Co2Te3O8 (C2/c): theory against experiment

### Highest zone-center phonon (calculated without LO-TO splitting)
| source | value | notes |
|---|---|---|
| r²SCAN+U | 748 cm⁻¹ | calculated |
| measured | 756 cm⁻¹ | powder, Raman in a diamond anvil cell |

### Bulk modulus
| source | value | notes |
|---|---|---|
| PBEsol | 54 GPa | calculated |
| r²SCAN+rVV10 | 60 GPa | calculated |
| r²SCAN+U+rVV10 | 59 GPa | calculated |
| r²SCAN+U | 53 GPa | calculated |
| r²SCAN | 54 GPa | calculated |
| HSE06 | 48 GPa | calculated |
| measured | 40 GPa | powder, synchrotron X-ray diffraction in neon |

### Formation energy
| source | value | notes |
|---|---|---|
| PBE+U | -1.489 eV/atom | calculated |
| HSE06 | -1.18 eV/atom | calculated |
| PBEsol | -0.942 eV/atom | calculated |
| r²SCAN | -1.133 eV/atom | calculated |
| r²SCAN+U+rVV10 | -1.239 eV/atom | calculated |
| r²SCAN+U | -1.256 eV/atom | calculated |
| r²SCAN+rVV10 | -1.177 eV/atom | calculated |
| measured | -1514 kJ/mol, or -1.207 eV/atom | formation enthalpy, powder, 298.15 K, acid-solution calorimetry in 5 N HCl |